DFT results

formula; symmetry; system; functional; atomic volume [A^3/atom]; measured
B1 LaS; -; +1% biaxial strain in the (001) plane; PET-OMAD-S (machine-learned potential); 25; unstrained LaS (Fm-3m): volume = 24.24 Å³/atom (diffraction)
B4 ZnO; -; -; PBE; 12; volume = 11.90 Å³/atom (293 K, diffraction)
Zn2CaP2; P-3m1; -; PET-MAD-S 1.6 (machine-learned potential); 19; volume = 19.31 Å³/atom (diffraction)
BP; P-6m2; -; PBEsol; 10; BP (F-43m): volume = 11.77 Å³/atom (diffraction)
ZnMgTe2; P-4m2; -0.5% biaxial strain in the (001) plane; PET-OMAD-S (machine-learned potential); 30; -
pyrite-type OsTe2; -; -; PBE; 23; volume = 21.81 Å³/atom (diffraction)
MgTe; F-43m; -; PET-OMAD-S (machine-learned potential); 33; MgTe (P63mc): volume = 33.00 Å³/atom (diffraction)
LiNCO; R3m; -; PBE; 11; -